Simulation summary

Compound & Space group & Case & Functional & Remark & Electron affinity (EA) [eV] & lab value \\
\hline
CaSrO$_{4}$(1 0 0) slab & No. 97 & t$_{film}$ = 9.7 Å & DFT-PBE & - & 1.4 & - \\
Sn$_{3}$GeSe$_{8}$ & No. 10 & nanosheet, 2L & revPBE+D3(BJ) & - & 5.2 & - \\
ThGeO$_{4}$ (thorium germanate) & No. 141 & (1 1 0) surface plane, t$_{film}$ = 12.8 Å & rVV10 & - & 3.8 & - \\
AlInN$_{2}$(1 1 0) slab & No. 123 & t$_{film}$ = 8.8 Å & HSE06@PBE & - & 3.0 & - \\
Bi$_{2}$Te$_{2}$S & No. 166 & nanosheet, 1-layer-thick film & PBE+D3(BJ) & - & 4.4 & - \\
MgZnO$_{2}$(11$\bar{2}$0) slab & No. 166 & t$_{film}$ = 4.5 Å & DFT-PBE & - & 3.8 & - \\
InGaO3 & R-3 & (0001) surface, 9.4 Å film & DFT-PBEsol & - & 4.5 & - \\
Si2GeP3 & - & sheet & PBEsol+D3 & doubtful: the result may have an error that comes from the set-up or the analysis & 3.9 & - \\
TiSiC$_{2}$(11$\bar{2}$0) slab & No. 156 & t$_{film}$ = 8.0 Å & WC & - & 3.5 & - \\
GeSi$_{3}$O$_{8}$(0 1 0) slab & No. 71 & t$_{film}$ = 9.0 Å & DFT (LDA) & - & 5.1 & - \\
BeZnO$_{2}$(1 1 0) slab & No. 122 & t$_{film}$ = 6.0 Å & DFT-PBEsol & - & 3.6 & - \\
3C-silicon carbide(1 1 0) slab & No. 216 & slab thickness 4.6 Å, H-passivated & rSCAN & - & 2.4 & - \\
Pb₃SSeTe & #156 & (112̄0)-oriented surface, d_slab = 6.6 Å & hybrid DFT (HSE06) & - & 3.8 & - \\
InGaAl₂P₄ & Cm & (010)-oriented surface, d_slab = 3.9 Å & LAK & - & 3.6 & - \\
Sn$_{2}$BiNbO$_{6}$ & No. 146 & nanosheet, 1-layer-thick film & HSE06@PBE & - & 2.1 & - \\
Li$_{2}$Zn$_{2}$PAs(11$\bar{2}$0) slab & No. 160 & t$_{film}$ = 8.3 Å & DFT (LDA) & - & 3.1 & - \\
WS$_{2}$ (tungsten disulphide) & No. 194 & nanosheet, 2L & PBE+D3(BJ) & - & 3.9 & WS2 (R3m): electron affinity 3.62 eV (film, 1 layer, inverse photoemission with UPS) \\
BiSbSe$_{2}$Te & No. 160 & nanosheet, 1-layer-thick film & SCAN & - & 4.7 & - \\
Al$_{4}$GeO$_{8}$(0 0 1) slab & No. 12 & t$_{film}$ = 15.1 Å & vdW-DF-cx & - & 4.8 & - \\
TiMoTe2Se2 & - & sheet & DFT-PBE & - & 5.0 & - \\
Lu2Si2O7 & C2/m & (110) surface, 10.6 Å film & DFT-PBEsol & - & 2.6 & - \\
InGaSe$_{2}$ & No. 160 & nanosheet, 2L & r2SCAN+D4 & doubtful & 4.2 & - \\
Ga$_{3}$As$_{2}$Sb(11$\bar{2}$0) slab & No. 156 & t$_{film}$ = 6.2 Å & RPBE & - & 4.2 & - \\
2H-aluminium phosphide(10$\bar{1}$0) slab & - & t$_{film}$ = 16.7 Å & HSE06@PBE & - & 3.5 & - \\